With r2SCAN, we obtain for mitrofanovite Pt3Te4 (R-3m) a resistivity at 300 K of 18.9 μΩ cm. In the lab, it shows a resistivity of 26 μΩ cm (trigonal layered mitrofanovite, single crystal, in the basal plane, 295 K, four-point probe).
With Meep, on r2SCAN, we obtain for Ta2Os5SiB2 (P4/mbm) (gap: HSE06) a mask's difference in best focus between two pitches of 5.8 nm and a contrast of the mask's dense lines of 95.0 %.
With r2SCAN, we obtain for AlTi3N2 MAX phase a density of 4.64 g/cm³, an energy above competing phases of 15 meV/atom, a cohesive energy of 6.04 eV/atom and a states at Fermi level of 0.50 per eV per atom.
Calculations on Cu4MnSe4 (P-43m) with HSE06 yield a theoretical band gap of 0.00 eV.
Calculations on NaSbI4 (C2/m) with strained cells' stresses (r2SCAN+rVV10) yield a longitudinal modulus, as AMSET was given it of 23 GPa.
Calculations on Zn3BeS4 (I-42m) with r2SCANh yield an electronic permittivity of 5.13, a lowest optical vibration at Γ of 106 cm⁻¹ and a highest vibration at Γ, with the longitudinal shift of 555 cm⁻¹.
With r2SCAN+rVV10, we obtain for pyrochlore Hg2Sb2O7 a density of 9.03 g/cm³, an energy above competing phases of -70 meV/atom and a cohesive energy of 3.71 eV/atom.
With r2SCAN+rVV10, we obtain for Sr2PdGa (R3m) a density of 4.38 g/cm³, an energy above competing phases of 23 meV/atom, a cohesive energy of 3.38 eV/atom and a states at Fermi level of 0.88 per eV per atom.
Calculations on the (001) surface of La5IrS4 (I4/m) with r2SCAN yield a work function of 2.70 eV.
With r2SCAN, we obtain for a (110)-oriented PdIn2 surface (Fm-3m) a work function of 4.34 eV.
With a thermal average over PBEsol's bands (fitted to HSE06's), we obtain for BaCaGa4O8 (Imm2) an electrons' conductivity mass on HSE06's bands of 0.379 mₑ.
With r2SCAN, for the best-conducting or the mean polarisation, we obtain for HfTaN (P4/nmm) (remark: above a zero of ε1 at 2.68 eV that is too damped to count) an energy of the lowest plasmon for the best-conducting or the mean polarisation of 15.83 eV.
Calculations on CaSb2Te4 (R-3m) with r2SCAN yield a density of 5.53 g/cm³, an energy above competing phases of 36 meV/atom and a cohesive energy of 2.93 eV/atom.
Calculations on GaAl3As4 (P-43m) with perturbation theory (r2SCAN) yield an electronic permittivity, as AMSET was given it of 9.0.
With r2SCAN+rVV10, we obtain for a (331)-oriented Li2PtIn surface (F-43m) a surface energy of 1.09 J/m2.
Calculations on KZnScTe3 (Cmcm) with r2SCAN yield a shear modulus of 12 GPa and a Young's modulus of 30 GPa.
With Boltzmann equation in the hybrid HSE06, we obtain for pyrochlore Lu2V2O7 a mean width of the phonons, as a share of their frequency, at 300 K by the Boltzmann equation in HSE06 of 17.21 %.
With r2SCAN, we obtain for Ag3PbF6 (R-3) a formation energy of -1.58 eV/atom.
With PBEsol, we obtain for LaAuTl2 (I4/mmm) a logarithmic mean energy of the phonons that couple, with spin-orbit coupling of 4.8 meV, a London penetration depth without defects, with spin-orbit coupling of 75 nm, a coherence length without defects, with spin-orbit coupling of 53 nm, a spread of the superconducting gap over the Fermi surface, with spin-orbit coupling of 15 % and a product of λ and the phonons' mean square energy, with spin-orbit coupling of 55 meV².
Calculations on MnSb3 (Im-3) with r2SCAN yield a density of 6.26 g/cm³, an energy above competing phases of 55 meV/atom, a cohesive energy of 2.78 eV/atom and a states at Fermi level of 0.36 per eV per atom.
Calculations on Li2CuW2O8 (P-1) with r2SCAN+U yield a formation energy of -2.09 eV/atom.
Calculations on SrZnMn(PO4)2 (P-1) with Boltzmann equation in r2SCAN+U (remark: without scattering by spins) yield a ratio of the best direction's lattice thermal conductivity to the worst's at 300 K by the Boltzmann equation in r2SCAN+U of 1.24, a lattice thermal conductivity in its worst direction at 300 K by the Boltzmann equation in r2SCAN+U of 1.98 W/(m K) and a mean lattice thermal conductivity in r2SCAN+U at 300 K of 2.21 W/(m K).
Calculations on a (102)-oriented CaCo2P2 surface (I4/mmm) with r2SCAN yield a work function of 4.08 eV.
With an optimally tuned hybrid (PBE-based), we obtain for Hf2SeS5 (Pm) a tuned share of exact exchange at short range of 26.0 % and a spread of the Wannier function that it's tuned on of 2.32 Å².
Calculations on Si2Te (Cmcm) (start: r²SCAN) with G0W0's levels and their symmetry (from r2SCAN, with HSE06's spin-orbit coupling) yield a margin of the class by G0W0 of 0.56 eV and an inversion energy by G0W0 (negative if inverted) of 0.56 eV.
With r2SCAN, we obtain for Ba5Mg4Ag4 (I4/m) a shear modulus of 10 GPa and a Young's modulus of 26 GPa.
With r2SCAN, we obtain for Y2IrO6 (P2_1/c) (remark: without scattering by spins) a lattice thermal conductivity along a at 300 K by the Boltzmann equation in r2SCAN of 4.00 W/(m K), a lattice thermal conductivity along b at 300 K by the Boltzmann equation in r2SCAN of 4.88 W/(m K), a lattice thermal conductivity along c at 300 K by the Boltzmann equation in r2SCAN of 2.60 W/(m K), a mean lattice thermal conductivity with one isotope of each element at 300 K by the Boltzmann equation in r2SCAN of 3.75 W/(m K) and a lattice thermal conductivity in its best direction at 300 K by the Boltzmann equation in r2SCAN of 4.88 W/(m K).
With HSE06, we obtain for Ho3GaS6 (Cmc2_1) (remark: 4f levels left out) a theoretical band gap of 3.06 eV. Experiment gives Ho3GaS6 (Cmc21) a band gap of 3.03 eV (powder, optical absorption edge).
With r2SCAN, we obtain for MgHg4Te5 (I-4m2) a density of 6.94 g/cm³, an energy above competing phases of 6 meV/atom and a cohesive energy of 1.85 eV/atom.
Calculations on orthorhombic CaTiO3 (wavelength: 589) with HSE06 yield a refractive index at 589 nm on HSE06's bands of 2.22 and a birefringence at 589 nm on HSE06's bands of 0.004.
Calculations on the (131) surface of Sr2Pt8P (Amm2) with r2SCAN yield a surface energy of 1.43 J/m2.
Calculations on HfNbInC (P6_3mc) (spin-orbit: if heavy) with Eliashberg theory (on r2SCAN's linear response, with PBEsol's spin-orbit correction) yield a superconducting temperature by isotropic Eliashberg theory of 0.0 K, a superconducting temperature by anisotropic Eliashberg theory in r2SCAN, with any correction for spin-orbit coupling of 0.0 K, an electron-phonon coupling λ of 0.30, a logarithmic mean energy of the phonons that couple in r2SCAN, with any correction for spin-orbit coupling of 21.9 meV, a Sommerfeld coefficient γ in r2SCAN, with any correction for spin-orbit coupling of 3.78 mJ/(mol K²) and a product of λ and the phonons' mean square energy in r2SCAN, with any correction for spin-orbit coupling of 316 meV².